formula	symmetry	case	method	remark	result	measured
CdI2-type SnSe₂	-	sheet, 1 layer	rev-vdW-DF2	-	enthalpy of formation -0.26 eV atom⁻¹	-
Al₂AsSb	#156	-	PBEsol	-	calculated ε(lowest unoccupied) − ε(highest occupied) 0.160 eV	-
SnSeTe	#156	sheet, 1 layer	LDA	-	near-Fermi-level density of states (DOS, window half-width ≈ 0.2 eV) 0.430 states/eV per atom	-
Bi₈TeSe₃	#156	-	PBE+D3(BJ)	-	near-Fermi-level density of states (DOS, window half-width ≈ 0.4 eV) 0.439 states/eV per atom	-
HfZrTi2O8	Pmm2	V substituting for Ti (site 1 of 2), 1 in 4	PBE	-	substitution energy E_sub 2.47 eV	-
ZnSnN₂	#187	Hᵢ⁰, 32-atom cell	PBE	-	near-Fermi-level density of states (DOS, window half-width ≈ 0.4 eV) 0.051 states/eV per atom	-
ZrSnS₃Se	#156	Bi(Sn), 1 in 4	PBE+D3(BJ)	-	calculated ε(lowest unoccupied) − ε(highest occupied) 0.000 eV	-
In₄Al₂N₅P	#8	Ge(Al) (site 2 of 2), 1 in 4	LDA	-	near-Fermi-level density of states (DOS, window half-width ≈ 0.4 eV) 0.101 states/eV per atom	-
ReAg₂Cl₆	#148	V(Re)⁰, 36-atom cell	rev-vdW-DF2	-	mean outward displacement of first-shell atoms from the defect site 0.361 Å; maximum host-atom displacement 1.182 Å	-
wurtzite InP(11-20) surface	#186	8.3 Å film	PBE+D4	doubtful: it includes the strain energy of another functional's geometry	E_surf 0.72 J m-2	InP (F-43m): surface energy = 0.86 J/m² ((110) face, fracture surface energy)
hexagonal close-packed Re(10-11) surface	-	10.5 Å film	PBEsol	-	E_surf 3.73 J m-2	-
Bi₂Te₃	#166	sheet, 3 layers	PBE+D3(BJ)	-	cleaving energy 0.46 J m-2	-
CdO	F-43m	(110) surface, 10.8 Å film	PBEsol	-	calculated minimum direct band gap 0.408 eV	CdO (Fm-3m): smallest direct gap = 2.29 eV (polycrystal, optical, degenerate n-type, annealed at 1000 C, Burstein shifted, photocurrent spectroscopy)
K2NiF4-type Ba₂ZrS₄(100) surface	-	4.9 Å film	PBEsol	-	E_surf 0.40 J m-2	-
CaGa₂P₂	#194	V(Ca)⁰, 30-atom cell, from the pure elements	LDA	doubtful: it includes the strain energy of another functional's geometry	E_f 3.87 eV	-
Ag₂In(11-20) surface	#160	7.6 Å film	PBE	-	electron work function 4.01 eV	-
WMoSe₄	#59	sheet, 2 layers	PBE+D3(BJ)	-	calculated Eg 1.16 eV	Mo0.5W0.5Se2 (monolayer, P63/mmc): optical gap = 1.63 eV (monolayer, 12 K, photoluminescence)
GaAlBi₂	#156	Bi(Ga)⁰, 36-atom cell, from the pure elements	PET-OMat-S (machine-learned potential)	-	E_f 0.76 eV	-
AgCu3As4S4	Pm	-	PBEsol	-	a 5.494 Å; b 3.794 Å; c-axis lattice parameter 11.45 Å	-
In₂GaSb₃	#156	-	AM05	-	enthalpy of formation -0.11 eV atom⁻¹	-
rhombohedral BN	-	sheet, 1 layer	r2SCAN	-	IP 6.06 eV	-
TiSi	#225	-	PBE	-	enthalpy of formation -0.44 eV atom⁻¹	TiSi (Pnma): formation enthalpy = -39.2 kcal/mol, or -0.85 eV/atom (298 K)
Sn2GeSeTe2	P3m1	(11-20) surface, 4.3 Å film	SCAN	doubtful: it includes the strain energy of another functional's geometry	E_surf 0.21 J m-2	-
Al₂NP	#160	V(P)⁰, 28-atom cell, from the pure elements	MACE-MPA-0 (machine-learned potential)	-	E_f 1.68 eV	-
LaPd₂Ge₂	#139	-	RPBE	-	near-Fermi-level density of states (DOS, window half-width ≈ 0.4 eV) 0.571 states/eV per atom	-
Ga₂AlP₂As(010) surface	#44	3.9 Å film	PBE0@PBE	-	IP 6.31 eV	-
graphite (C)	#194	sheet, 4 layers	rev-vdW-DF2	-	cleaving energy 0.39 J m-2	-
CdHgS2	P3m1	P substituting for S (next to 1 Cd and 3 Hg), 1 in 18	B3LYP	-	M_tot per cell 1 Bohr magnetons; highest spin magnetic moment among all atomic sites 0.122 Bohr magnetons	-
WC-type NbN(11-20) surface	#187	14.8 Å film	PW91	doubtful: it includes the strain energy of another functional's geometry	E_surf 2.85 J m-2	-
BiSb3Se2Te4	Cm	sheet, 2 layers	PBE0@PBE	doubtful	electron affinity (EA) 4.08 eV	-
MnP-type PdGe(010) surface	#62	5.3 Å film	PBE	-	electron work function 4.48 eV	-
MnSb	-	(11-20) film, about 8 Å thick, with Pt for the outermost Mn	r2SCAN	-	near-Fermi-level density of states (DOS, window half-width ≈ 0.2 eV) 0.483 states/eV per atom; spin polarization P close to the Fermi level -7.59 %; highest spin magnetic moment among all atomic sites 3.340 Bohr magnetons	-